r²SCAN predicts that AlInSb2 (P3m1) (-0.75% axial strain in the [11-20] direction) has a calculated VBM–CBM gap of 0.81 eV. EAM (force field) gives Au2Pb (Fd-3m) (+0.8% biaxial strain in the (001) plane) an energy difference ΔE with respect to the unstrained lattice of 0.751 meV/atom and a mean in-plane stress σ∥ (positive = tensile) of 0.707 GPa. PBE gives rutile CoF2 a V/N of 12.1 Å^3/atom. Experimentally, it has a volume of 11.68 Å³/atom (293 K, diffraction). PBEsol gives B2 MgAg (Pm-3m) a B0 of 73 GPa. As measured, MgAg (Pm-3m) has a bulk modulus of 64.8 GPa (beta', single crystal, 350 K, from single-crystal elastic constants). LDA predicts that Li2PtSb (F-43m) has a V/N of 15.0 Å^3/atom. PET-OMAD-S (machine-learned potential) gives Na3PS2Se2 (Fmm2) a shear modulus (VRH average) of 11.32 GPa and a Young's modulus E in the Hill approximation of 29.08 GPa. PBE+U predicts that Li2CoV3O10 (Pm) has a formation energy per atom of -2.15 eV per atom. PET-MAD-S 1.6 (machine-learned potential) gives VTaC2 (R-3m) (-0.5% biaxial strain in the (0001) plane) an energy difference ΔE with respect to the unstrained lattice of 0.726 meV/atom and a mean in-plane stress σ∥ (positive = tensile) of -2.277 GPa. AM05 gives NbNiSi (F-43m) a wavenumber of the lowest-lying optical phonon at the Brillouin zone centre (negative if imaginary) of 263.1 cm⁻¹. PBE gives MgO2Zn (Pmn21) (+3% uniaxial deformation along [010], cell otherwise fixed) a me* of 0.27 m_0. PBE gives NbWTe4 (Pmn21) (+1.2% biaxial strain in the (100) plane) a density of states within about 0.4 eV of the Fermi energy of 0.379 states/eV per atom. HSE06 predicts that Sn8S7Se (Fmm2) has a calculated VBM–CBM gap of 0.79 eV. r²SCAN gives vacancy-ordered double perovskite Br6Cs2Pd (Fm-3m) a V/N of 34.7 Å^3/atom. PBE predicts that C6NbTa3Ti2 (C2) (under an applied pressure of 5 GPa) has a density of states within about 0.4 eV of the Fermi energy of 0.309 states/eV per atom. PBEsol predicts that HfO6Sr2Ti (Pmm2) has a V/N of 12.9 Å^3/atom. PBEsol gives Ga2SSb2SeTe4 (Imm2) (remark: doubtful) a density of states within about 0.2 eV of the Fermi energy of 0.355 states/eV per atom. PBEsol gives N2NbZr (P-6) a formation energy per atom of -1.47 eV per atom. PBEsol predicts that AlAsInP (R3m) (biaxially strained by -1.5% in the (0001) plane, cell otherwise fixed) has a mean nearest-neighbour (NN) spacing of 2.448 Å, a shortest As–neighbor distance in the first coordination shell of 2.429 Å and a d_max from As to its first coordination shell of 2.545 Å. PET-OMat-S (machine-learned potential) predicts that Ce2Ru3Pt3B4 (P6/mmm) has a B0 of 206 GPa. PBE gives GaInN2 (P-4m2) (remark: without LO-TO splitting) an ω_max(Γ) of 588 cm⁻¹. PBE gives CaFe4O8Zn (R3m) a density of states within about 0.4 eV of the Fermi energy of 0.469 states/eV per atom, a near-EF spin polarization of -19.04 % and a largest on-site spin moment of 3.468 Bohr magnetons. PBEsol gives MoO12Re3 (P4/mmm) a calculated VBM–CBM gap of 0.00 eV. PET-OMat-S (machine-learned potential) gives Bi3LiSe6Tl2 (C2/m) a wavenumber of the lowest-lying optical phonon at the Brillouin zone centre (negative if imaginary) of -80.68 cm⁻¹. PBEsol gives CdMg3O4 (Cm) (under an applied pressure of 4 GPa) a me* of 0.30 m_0.